* SnSi2Ge3 in Imm2, uniaxial strain ∥ [001]: +1%: SevenNet-0 (machine-learned potential) atomic volume 24.1 Å^3/atom
* ScAl3O6 in R-3: SevenNet-l3i5 (machine-learned potential) bulk modulus B 176 GPa
* Sn3S2Se in P-3m1: PET-OMAD-S (machine-learned potential) formation energy -0.45 eV atom⁻¹
* Na2LiAsO4 in P-6m2: SevenNet-l3i5 (machine-learned potential) lowest zone-center optical phonon frequency (negative if imaginary) 95.41 cm^-1
* PtSiCSn in P3m1, pressure: 9 GPa: PBE computed band gap Eg 0.00 eV
* B2 CoFe: LAK atomic volume 12.1 Å^3/atom; vs measured: volume = 11.66 Å³/atom (diffraction)
* Mg3ZnS4 in P4/mmm: optB88-vdW computed band gap Eg 1.04 eV
* wurtzite GaAs: PBEsol computed lowest direct bandgap 0.429 eV; vs measured: GaAs (cubic, F-43m): band gap = 1.35 eV
* MoReS3Se in P3m1, under biaxial strain of -3% in the (0001) plane: PBE+D3(BJ) (0001) out-of-plane strain 2.166 %
* Si3Ge5 in Pm, +2% biaxial strain in the (010) plane: GFN1-xTB (tight binding) computed band gap Eg 0.00 eV
* Ga3Al5N8 in Pm: PBE (remark: doubtful: it includes the strain energy of another functional's geometry) formation energy -1.05 eV atom⁻¹
* GeOSe in P213, at the lattice parameters of ZrOSe: SevenNet-l3i5 (machine-learned potential) (remark: without LO-TO splitting) highest optical phonon frequency at Γ 245 cm^-1
* InScNAs in P3m1: PBE (remark: without LO-TO splitting) highest optical phonon frequency at Γ 453 cm^-1
* Zn6MnO8 in Fm-3m: PBE0 magnetic moment 0.20 Bohr magnetons per atom
* ScTlSe2 in R-3m, uniaxial ε_[0001] = -3.6%, ε⊥ = 0: PET-OMat-S (machine-learned potential) (remark: without LO-TO splitting) highest optical phonon frequency at Γ 257 cm^-1
* Fe3GaO6 in R3, (0001) plane strained biaxially by +1%, remaining dimensions unchanged: mBJ magnetic moment 0.50 Bohr magnetons per atom
* Hf3SnS8, atomically thin sheet, at the lattice parameters of SnPt3S8: PBEsol (remark: doubtful: the gap is so narrow that the bands may be crossed or inverted) computed lowest direct bandgap 0.040 eV
* YAlO3 in R-3c: PBEsol (remark: doubtful) E − E(Pm-3m) -102.4 meV atom⁻¹
* SrSnNbTiO6 in F-43m, pressure: 2.5 GPa: PBEsol density of states N(E) averaged over approximately EF ± 0.2 eV 0.262 states/eV per atom
* NaBiZr2O6 in R3, (10-10) plane strained biaxially by +2%, remaining dimensions unchanged: r2SCAN computed lowest direct bandgap 3.945 eV
* KNaHI in P4mm: PBE formation energy -0.77 eV atom⁻¹
* γ-P3N5: LDA longest N bond length in the first coordination shell 1.740 angstrom
* PbNiCl4 in C2/m: rev-vdW-DF2 cell parameter a 11.34 angstrom, lattice parameter b 3.737 angstrom, lattice parameter c 7.040 angstrom, ρ 4.692 g/cm³, mean NN distance 2.501 angstrom, angle between the a and c axes of the conventional cell 104.6 °
* HfGeO4 in Cmmm: MACE-MPA-0 (machine-learned potential) formation energy -2.68 eV atom⁻¹
* Ga3AlP3As in Cm, uniaxial strain ∥ [010]: +3%: WC direction-averaged hole mass mh (harmonic mean) 0.183 m_0, strain energy per atom 6.961 meV atom⁻¹, uniaxial stress (tension positive) 3.502 GPa
* KBiZr2O6 in Pmm2, +3.6% uniaxial strain along [010]: PBE0@PBE computed band gap Eg 5.34 eV
* W2SSe3 in P-3m1, pressure: 1 GPa: GFN1-xTB (tight binding) computed band gap Eg 0.79 eV
* FeIr3 in Pm-3m: CHGNet 0.3.0 (machine-learned potential) (remark: not the ground state) lowest zone-center optical phonon frequency (negative if imaginary) -40.87 cm^-1
* Li2AgSn in F-43m: PBEsol cell parameter a 6.490 angstrom, ρ 5.843 g/cm³, mean NN distance 2.810 angstrom; vs measured: a = 6.552 Å (diffraction)
* WMoIrPt in Pmm2, uniaxial strain ∥ [001]: +1%: SCAN density of states N(E) averaged over approximately EF ± 0.2 eV 0.432 states/eV per atom, average Fermi velocity 6.116 10⁵ m/s, strain energy per atom 2.565 meV atom⁻¹, uniaxial stress (tension positive) 5.331 GPa
* InGa4AlAs6 in R3: r2SCAN+D4 atomic volume 23.4 Å^3/atom
* Ga7AlSb2As6 in R3: PBEsol computed band gap Eg 0.00 eV